Simulation summary

TiZr₂Ta₅Si₄ in Cmm2 by r²SCAN → density 10.35 g/cm³, mean distance to the nearest neighbour 2.631 Å, lattice constant a 5.104 Å, lattice constant b 8.954 Å, lattice constant c 8.758 Å, mean distance from the Ti site to its 15 nearest neighbours 3.053 Å
GeSiO₄ in P2₁/c, [001] axis strained uniaxially by -0.75% by PBEsol → lattice constant a 5.108 Å, lattice constant b 4.335 Å, lattice constant c 5.079 Å, density 5.308 g/cm³, mean distance to the nearest neighbour 1.787 Å, shortest distance from Si to its first shell of neighbours 1.762 Å
cubic SZO in Pm3̄m by MACE-MPA-0 (machine-learned potential) → shear modulus (Hill average) 87.84 GPa, Young's modulus (Hill average) 222.0 GPa, elastic constant C11 315.9 GPa, elastic constant C12 76.99 GPa, elastic constant C44 71.38 GPa, Poisson's ratio (Hill average) 0.264; vs observed: SrZrO3 (Pnma): Poisson's ratio = 0.25; SrZrO3 (perovskite, Pnma): Young's modulus = 170 GPa
Cd₅S₄Se in R3m by PBEsol → mean electron effective mass 0.09 m_e
rutile TaO2 in P42/mnm by r²SCAN → formation energy -2.80 eV/atom
Ta₂VC₃ in P3̄m1, -2.4% strain along the [0001] axis, no transverse cell relaxation by optB88-vdW → density of states within about 0.2 eV of the Fermi level 0.406 states/eV per atom
Sc₂YAlN₄ in P4/mmm by PET-OMAD-S (machine-learned potential) → lowest optical phonon at the zone centre (negative if imaginary) -186.9 cm⁻¹
Ge3Si3N8 in Pm, +1% biaxial strain in the (100) plane by PET-MAD-S 1.6+D3(BJ) (machine-learned potential) → energy relative to the unstrained cell 2.829 meV/atom, mean in-plane stress, positive in tension 4.005 GPa
TiHfGe₂Si₂ in C2 by r²SCAN → volume 15.9 Å³/atom
SiGe in P6₃/mmc by PBE (remark: doubtful: it includes the strain energy of another functional's geometry) → energy relative to the Cm structure 357.8 meV/atom
hexagonal cadmium sulphide by HSE06@PBE → calculated band gap 1.99 eV; vs observed: band gap = 2.58 eV (at 1.3 K)
ScZn2Te3F in P-6m2 by PBE (remark: doubtful: it includes the strain energy of another functional's geometry) → formation energy -0.99 eV/atom
cubic barium zirconate, biaxially strained by -2.25% in the (001) plane by PBE (remark: without LO-TO splitting) → highest zone-center phonon frequency 539 cm-1; vs observed: unstrained BaZrO3 (cubic perovskite, Pm-3m): highest zone-centre phonon = 516 cm⁻¹ (single crystal, infrared reflectivity with Kramers-Kronig analysis)
BaSnTe2 in R-3m, on the lattice of BaHgTe2 by HSE06@PBE → calculated smallest direct gap 1.582 eV
Ba₂RuSnO₆ in P4/mmm, biaxially strained by -1% in the (001) plane by PBEsol → lattice constant a 3.972 Å, lattice constant c 8.287 Å, density 7.500 g/cm³, mean distance to the nearest neighbour 2.160 Å, shortest distance from Sn to its first shell of neighbours 1.986 Å, longest distance from Sn to its first shell of neighbours 2.110 Å
Zn2SSe in P3m1 by Stillinger-Weber (force field) → volume 21.3 Å³/atom
TaNb2TiC3 in R3m by PBE → volume 12.3 Å³/atom
Sn₂BiTaO₆ in Pmm2 by r²SCAN (remark: doubtful: it includes the strain energy of another functional's geometry) → formation energy -1.77 eV/atom
SnPtSSe₃ in Pm by HSE06@PBE → calculated smallest direct gap 0.931 eV
B1-molybdenum mononitride in Fm3̄m by PBEsol → density of states within about 0.2 eV of the Fermi level 0.808 states/eV per atom
InAl2N2As in P3m1 by revPBE+D3(BJ) → density of states within about 0.2 eV of the Fermi level 0.174 states/eV per atom
SrMnOF₄ in Fdd2 by PBE+U → lattice constant a 8.007 Å, lattice constant b 26.24 Å, lattice constant c 7.287 Å
Ruddlesden-Popper Sr2HfO4 in I4/mmm by HSE06 → calculated smallest direct gap 5.419 eV
NaCuHgTe₂ in P4̄m2 by PBEsol (remark: doubtful) → elastic constant C11 61.48 GPa, elastic constant C12 25.84 GPa, elastic constant C13 32.53 GPa, elastic constant C33 62.66 GPa, elastic constant C44 -3.49 GPa